First-principles data

We ran CAM-B3LYP on anatase-type zirconium dioxide (under biaxial strain of +2.4% in the (110) plane, other dimensions fixed) and found that its theoretical bandgap energy is 8.64 eV. In experiments on unstrained ZrO2 (phase not stated), the band gap is 5.8 eV (indirect).

We ran GGA-PBEsol on Ba₂LaTaO₆ (C2/m, monoclinic) ((001) in-plane biaxial strain of -1%) and found that its total (electronic + ionic) dielectric constant is 36.4. Measurements on unstrained Ba(La0.5Ta0.5)O3 (alloy) find a static permittivity of 27.1 (ceramic, at 8.7 GHz).

When NaCa2BiO (P4/mmm) is calculated with GGA-PBEsol, the hole effective mass (harmonic mean over directions) is 0.153 m0, the polycrystalline shear modulus in the Voigt-Reuss-Hill approximation is 42.49 GPa, the VRH-averaged elastic modulus E is 100.8 GPa, the elastic tensor component C11 is 108.0 GPa and the elastic tensor component C12 is 35.67 GPa.

When Be₂Sn₂P₃As (C2, monoclinic) ((001) in-plane biaxial strain of +1.2%) is calculated with GGA-PBEsol (remark: doubtful), the ⟨ε∞⟩ is 11.94 and the mean long-wavelength refractive index is 3.455.

When scheelite-type yttrium orthovanadate ((100) in-plane biaxial strain of -2%) is calculated with r2SCAN meta-GGA, the lowest zone-center optical phonon frequency (negative if imaginary) is 154.4 cm-1, the ⟨ε∞⟩ is 4.666 and the mean long-wavelength refractive index is 2.160. In experiments on unstrained YVO4 (tetragonal, I41/amd), the refractive index is 2.1 (single crystal, average index).

When Au₂ZnSnS₃Se (P1, triclinic) is calculated with HSE06 hybrid DFT, the theoretical minimum direct band gap is 2.258 eV and the hole effective mass (harmonic mean over directions) is 0.739 m0.

We ran vdW-DF on CaSc2Pt3 (P4/mmm) and found that its electronic DOS in a window of about ±0.2 eV centered on the Fermi energy is 0.568 states/eV per atom.

We ran GGA-PBEsol on chalcopyrite ZnGeAs2 (I-42d) and found that its formation energy per atom is -0.13 eV atom⁻¹. As measured, ZnGeAs2 (I-42d) has a formation enthalpy of -73.2 kJ/mol.

When SrY₂O₄ (strontium yttrium oxide) (Fd3̄m, cubic) (using the SrIn₂O₄ cell parameters) is calculated with HSE06 hybrid DFT, the theoretical minimum direct band gap is 5.986 eV. In the lab, unstrained SrY2O4 (Pnma) shows a band gap of 6.1 eV (vacuum-ultraviolet reflectance).

When InBiS2 (C2/m) (at 8 GPa) is calculated with TM, the cell volume per atom is 21.7 Å3/atom.

When Ti4ZnCoN2 (Amm2) (+1.2% biaxial strain in the (010) plane) is calculated with GGA-PBEsol, the largest Ti–ligand distance in the first coordination shell is 2.110 Å and the lattice strain perpendicular to the (010) planes is -0.605 %.

When In2Ga3N4Sb (R3m) is calculated with r2SCAN meta-GGA, the ρ is 6.185 g/cc, the ⟨dNN⟩ is 2.068 Å, the cell parameter a is 3.323 Å, the c lattice constant is 51.94 Å and the mean N-site bond distance (CN = 4) is 2.058 Å.

When NbRhAl₂ (P4/mmm, tetragonal) is calculated with r2SCAN meta-GGA, the intrinsic resistivity at 300 K is 11.9 μΩ-cm.

When Hf₃ZrV₂N₆ (P6̄m2, hexagonal) (using the Hf₃ZrNb₂N₆ cell parameters) is calculated with GGA-PBEsol, the electronic DOS in a window of about ±0.4 eV centered on the Fermi energy is 0.537 states/eV per atom.

When infinite-layer CaCuO₂ ((100) in-plane biaxial strain of +1%) is calculated with HSE06 hybrid DFT, the electronic DOS in a window of about ±0.2 eV centered on the Fermi energy is 0.140 states/eV per atom, the ΔE vs. the undeformed cell is 1.423 meV/atom and the average in-plane stress (tensile positive) is 1.900 GPa.

When MgZn₅CdS₇ (Cm, monoclinic) is calculated with r²SCAN+rVV10, the cell volume per atom is 20.5 Å3/atom.

We ran rMGGAC on AgGaTe₂ (silver gallium telluride) (I4̄2d, tetragonal) and found that its theoretical bandgap energy is 1.45 eV. As measured, AgGaTe2 (I-42d) has a band gap of 1.32 eV (chalcopyrite, 298 K, direct).

We ran GGA-PBEsol on BaIn2 (Imma) and found that its theoretical bandgap energy is 0.00 eV.

When NiAs-type titanium monosulfide (-3.6% uniaxial deformation along [11̄00], cell otherwise fixed) is calculated with r2SCAN meta-GGA (remark: without LO-TO splitting), the top zone-centre optical mode is 364 cm-1.

When NbWS₄ (P2/m, monoclinic) is calculated with DFT-LDA, the theoretical bandgap energy is 0.00 eV.

We ran r2SCAN meta-GGA on LaPtP (P6₃/mmc, hexagonal) and found that its cell volume per atom is 21.2 Å3/atom.

We ran r2SCAN meta-GGA on LaRu₂Ge₂N (Fmmm, orthorhombic) and found that its electronic DOS in a window of about ±0.4 eV centered on the Fermi energy is 0.487 states/eV per atom and its highest phonon frequency at q = 0 for the cell used in the calculation is 795.5 cm-1.

When BaCu₃ (R3̄m, rhombohedral) is calculated with GGA-PBEsol, the cell volume per atom is 20.6 Å3/atom.

When Ti₂NbGe₂Si₄ (C222, orthorhombic) is calculated with revTPSS, the theoretical bandgap energy is 0.00 eV.

We ran HSE06 hybrid DFT on Nb₈AsP₇ (Cmm2, orthorhombic) and found that its polycrystalline shear modulus in the Voigt-Reuss-Hill approximation is 118.1 GPa, its VRH-averaged elastic modulus E is 297.4 GPa, its Poisson's ratio νH in the Hill approximation is 0.259, its aggregate compressional wave velocity VP is 7.317 km s⁻¹, its isotropic aggregate VS is 4.174 km s⁻¹ and its Debye temperature (elastic) is 549.9 K.

We ran HSE06 hybrid DFT on ZnMgPtSb (F4̄3m, cubic) (remark: without LO-TO splitting) and found that its top zone-centre optical mode is 207 cm-1.

We ran GGA-PBEsol on Nb₂RuCu (Fm3̄m, cubic) and found that its electronic DOS in a window of about ±0.2 eV centered on the Fermi energy is 1.256 states/eV per atom, its Fermi velocity averaged over the Fermi surface is 2.553 10⁵ m/s, its direction-averaged Drude plasma frequency is 4.943 eV and its directionally averaged resistivity–mean free path product is 7.091 10⁻¹⁶ Ω m².

When RbYIn2Br6 (R3) (on the lattice of RbYIn2Cl6) is calculated with HSE06 hybrid DFT, the theoretical bandgap energy is 3.21 eV.

We ran HSE06 hybrid DFT on Sr₂NbO₄ (I4/mmm, tetragonal) (+2% uniaxial deformation along [110], cell otherwise fixed) and found that its theoretical bandgap energy is 0.00 eV.

When YAlSi (P6̄2m, hexagonal) is calculated with HSE06 hybrid DFT, the theoretical bandgap energy is 0.00 eV.

We ran GGA-PBEsol on Cu₂ZnCdV₂O₈ (C2/m, monoclinic) and found that its formation energy per atom is -1.65 eV atom⁻¹.

We ran optB88-vdW on BaMg (Cmcm) and found that its cell volume per atom is 41.8 Å3/atom.